Task: estimate the MS-B86bl result for CaLaPt4 in #216.
Answer: electronic DOS in a window of about ±0.2 eV centered on the Fermi energy 0.727 states/eV per atom

Q: What does PET-OMat-S (machine-learned potential) give for TiBiS2 in #187 (applied [11-20]–[0001] shear of +1.8%)?
A: The ΔE vs. the undeformed cell is 0.265 meV per atom and the τ is 0.229 GPa.

Task: estimate the GFN1-xTB (tight binding) result for zinc-blende BAs (-3% uniaxial strain parallel to [001]) (remark: without LO-TO splitting).
Answer: highest phonon wavenumber at q = 0 (without LO–TO splitting) 716 1/cm
In the lab, unstrained BAs (zinc blende, F-43m) shows a highest zone-centre phonon of 697.7 cm⁻¹ (single crystal, Raman spectroscopy).

Task: estimate the HSE06 hybrid DFT result for ordered In0.25Ga0.75P in #6.
Answer: calculated band gap 1.8 eV

Q: What does PBEsol on HSE06 bands with spin–orbit coupling give for AlBP2 in #115 (-1.5% uniaxial strain parallel to [110]) (remark: doubtful)?
A: The electron mobility μ_e in the loading direction at T = 300 K is 400.3 cm2/V·s and the average μ_h normal to the stress axis at 300 K is 694.6 cm2/V·s.

Task: estimate the HSE06+BSE result for CsPbInCl6 in #149 (-2.4% uniaxial strain parallel to [11-20]).
Answer: lowest direct exciton binding energy 1.364 eV, photon energy of the first optically allowed exciton resonance 3.410 eV and n_BSE(589 nm) 1.915

Q: What does LC-ωPBE give for ScNbSe4 in #12?
A: The calculated band gap is 5.0 eV.

Q: What does MS2 give for NaRhSe2 in P-3m1?
A: The calculated direct band gap is 1.346 eV.

Q: What does HSE06 hybrid DFT give for RbZn5 in #191?
A: The electronic DOS in a window of about ±0.2 eV centered on the Fermi energy is 0.354 states/eV per atom.

Task: estimate the r2SCAN meta-GGA result for Rb4ZnSb2 in #166 (with the lattice vectors of K4ZnSb2).
Answer: calculated band gap 1.4 eV

Task: estimate the PET-OMat-S (machine-learned potential) result for NbRu3Si2 in #123.
Answer: lowest optical phonon frequency at Γ (imaginary shown as negative) 48.11 1/cm

Task: estimate the HSE06 hybrid DFT result for Ti2Ta5Mo in #139.
Answer: enthalpy of formation 0.0 eV per atom

Task: estimate the HSE06 hybrid DFT result for CaZnLaAg in P4mm.
Answer: cell volume per atom 27 Å^3/atom

Q: What does B3LYP give for B4PAsSb2 in Amm2?
A: The calculated direct band gap is 2.029 eV.

Q: What does r²SCAN+rVV10 give for C in #166 (applied [1-100]–[0001] shear of +1.2%)?
A: The calculated band gap is 0.0 eV.
Measurements on unstrained C (diamond, Fd-3m) find a band gap of 5.5 eV (bulk).

Task: estimate the r2SCAN meta-GGA result for B5PAsSb3 in #160 (+1.5% (10-10) biaxial strain).
Answer: ΔE vs. the undeformed cell 6.490 meV per atom and average in-plane normal stress (+ tensile, − compressive) 4.238 GPa

Q: What does DFT (PBEsol) give for NaScS2 in P-3m1?
A: The calculated direct band gap is 2.326 eV.

Task: estimate the optB88-vdW result for Sr2InSbO6 in #12.
Answer: CBM effective mass 0.37 m_e

Q: What does DFT (PBEsol) give for SrMn2NAs in #63 (with the lattice vectors of CaMn2NAs)?
A: The maximum site-projected spin moment is 1.754 μB.

Q: What does DFT (PBEsol) give for IrCu3 in #187 (remark: doubtful)?
A: The ⟨v_F⟩ is 4.992 10⁵ m/s.

Task: estimate the AM05 result for RbF2 in #139 (+3% axial strain along [100] at fixed cross-section).
Answer: electronic DOS in a window of about ±0.2 eV centered on the Fermi energy 1.474 states/eV per atom, ⟨v_F⟩ 1.081 10⁵ m/s, ΔE vs. the undeformed cell 2.310 meV per atom and uniaxial normal stress (compression negative) 1.105 GPa

Task: estimate the HSE06 hybrid DFT result for Ba3Pt2AuAs3 in #155.
Answer: cell volume per atom 27 Å^3/atom

Task: estimate the HSE06 hybrid DFT result for ordered Al0.5Ga0.5NbSb in #115.
Answer: enthalpy of formation -0.3 eV per atom

Task: estimate the RPA@PBEsol result for MnSF in #156 (remark: not the ground state; doubtful: it includes the strain energy of another functional's geometry).
Answer: enthalpy of formation -1.4 eV per atom

Task: estimate the DFT (PBEsol) result for In2GaAl2Sb5 in Imm2.
Answer: polycrystalline transverse sound velocity 2.231 km s⁻¹ and elastic Debye temperature θ_D 235.2 K

Q: What does PET-OMAD-S (machine-learned potential) give for TiNb2WN4 in #156?
A: The lowest optical phonon frequency at Γ (imaginary shown as negative) is 104.5 1/cm.

Q: What does DFT-LDA give for Sr2Au3Ge in #166 (remark: doubtful: it includes the strain energy of another functional's geometry)?
A: The enthalpy of formation is -0.6 eV per atom.

Task: estimate the HSE06 hybrid DFT result for ordered SrAgP0.5As0.5 in #187 (at 3 GPa).
Answer: a 4.437 Å, lattice parameter c 8.108 Å, mass per unit volume 5.969 g/cc, average nearest-neighbor distance ⟨d_NN⟩ 2.791 Å, minimum first-shell distance around Sr 3.249 Å and d_max from Sr to its first coordination shell 3.284 Å

Task: estimate the HSE06 hybrid DFT result for ordered In0.6Ga0.4As0.8P0.2 in #160.
Answer: calculated direct band gap 0.534 eV

Q: What does HSE12s give for ordered Zr0.25Ti0.75S2 in #166?
A: The calculated direct band gap is 0.854 eV.

Task: estimate the TPSS result for Ag2GaAlSe4 in I-4 (remark: doubtful: it includes the strain energy of another functional's geometry).
Answer: enthalpy of formation -0.5 eV per atom

Q: What does DFT (PBEsol) give for trigonal AgC2N3 in #152 (remark: without LO-TO splitting)?
A: The highest phonon wavenumber at q = 0 (without LO–TO splitting) is 2376 1/cm.